Task: estimate the DFT (r2SCAN) result for Na4 Ni9 O16 Zn3 (P1̄, triclinic).
Answer: computed band-gap energy 0.27 eV

Q: What does r²SCAN+rVV10 give for Ca1 I2 Na2 Te1 (I4/mmm, tetragonal)?
A: The computed band-gap energy is 2.77 eV.

Measurements on Zn4B6O13 (I-43m) find a band gap of 5.82 eV (powder, absorption spectroscopy).
Q: What does G0W0 with spin-orbit coupling give for Zn4B6O13 (I-43m)?
A: The computed band-gap energy is 6.60 eV.

Task: estimate the DFT-PBEsol result for Al1 B1 O6 Sc2 (C2/m, monoclinic).
Answer: computed band-gap energy 4.15 eV

Task: estimate the r²SCAN+rVV10 result for Mn4 S1 Se3 (P4̄3m, cubic).
Answer: computed band-gap energy 2.05 eV

Task: estimate the hybrid DFT (HSE06) result for Rb2Si2O5 (C2/c).
Answer: computed band-gap energy 5.93 eV

Task: estimate the r²SCAN+rVV10 result for pyrophyllite-1Tc (AlSi₂O₅(OH)).
Answer: computed band-gap energy 6.36 eV

Task: estimate the DFT (r2SCAN) result for B1 Li1 O4 Si1 (I4̄, tetragonal).
Answer: computed band-gap energy 7.45 eV